Calculated properties

## MgTlBiCl6 [#149]
RS-DDH results
calculated electronic band gap: 5.5 eV

## Ge2SiC [#156]
PBEsol+D3 results
calculated electronic band gap: 0.0 eV

## CdHgZn3Se5 [#44]
HSE06 results
calculated electronic band gap: 1.4 eV

## ordered Si0.75Ge0.25 [#12]
LDA results
calculated electronic band gap: 0.2 eV

## Zn3MoO6 [#148]
HSE06 results
calculated electronic band gap: 3.2 eV

## PtBiTe [Pmn21]
r2SCAN results
calculated electronic band gap: 0.0 eV
expt.: PtBiTe (pyrite type): band gap = 0 eV (a metal, no gap)

## POFCl2 [P21/c], at 8 GPa
MS0 results
calculated electronic band gap: 6.4 eV

## Sr2BiH2 [#139], on the lattice of Sr2BiF2
PBEsol results
calculated electronic band gap: 0.0 eV

## HgCaC4N4S4 [#82]
optB88-vdW results
calculated electronic band gap: 2.1 eV

## CuGa2AsS2 [I-4m2], +2% uniaxial strain along [100], other dimensions held
HSE06 results
calculated electronic band gap: 1.0 eV

## HfPdZn4 [#123]
HSE12 results
calculated electronic band gap: 0.0 eV

## NaBC [#187]
HSE06 results
calculated electronic band gap: 1.0 eV

## LuNaSSe [#166]
HSE06 results
calculated electronic band gap: 3.3 eV

## Y2CuAgC [#123]
HISS results
calculated electronic band gap: 0.0 eV

## Ta5Cr [#123]
HSE12+SOC results
calculated electronic band gap: 0.0 eV

## Rb2PbZnF6 [Fm-3m], at 5 GPa
DD-PBE0 results
calculated electronic band gap: 7.3 eV

## ZnAl2SnN4 [I-4]
LDA results
calculated electronic band gap: 1.8 eV

## 1T-PdS2
HSE06 results
calculated electronic band gap: 0.0 eV
expt.: PdS2 (Pbca): band gap = 0.7 eV

## Ba2ZnF6 [#164], +0.75% uniaxial strain along [0001]
WC results
calculated electronic band gap: 5.7 eV

## Al2Ga2P3As [P3m1]
r2SCAN results
calculated electronic band gap: 1.8 eV

## Sc4HfZrCo6 [#139]
PBEsol+DMFT results
calculated electronic band gap: 0.0 eV

## KCaBr3 [#63], -2.25% biaxial strain in the (001) plane
PBEsol+D3(BJ) results
calculated electronic band gap: 4.3 eV

## Ca2Al2S5 [Ima2]
MS-B86bl results
calculated electronic band gap: 1.7 eV

## SrAl2O4 [#62], at 2.5 GPa
DD-r2SCANH results
calculated electronic band gap: 7.8 eV
expt.: SrAl2O4 (P21) at ambient pressure: band gap = 6.5 eV

## Sr2Y [R-3m]
HSE06 results
calculated electronic band gap: 0.0 eV

## BiTe2 [#12]
PBEsol results
calculated electronic band gap: 0.0 eV

## Ca6PtAg [#38], +0.75% uniaxial strain along [010]
HSE12+SOC results
calculated electronic band gap: 0.0 eV

## Ge13C [#119]
mBEEF results
calculated electronic band gap: 0.0 eV

## Ba2Zn3CdO6 [#5]
HISS+SOC results
calculated electronic band gap: 3.5 eV

## ordered In0.6Al0.4As [#160], +4.5% uniaxial strain along [0001], other dimensions held
GW (G₀W₀@r2SCAN) results
calculated electronic band gap: 0.6 eV

## HfTiSe4 [P2/m], at 1 GPa
LDA results
calculated electronic band gap: 0.0 eV

## Cu3Si [#221], on the lattice of Cu3Ge
PBEsol results
calculated electronic band gap: 0.0 eV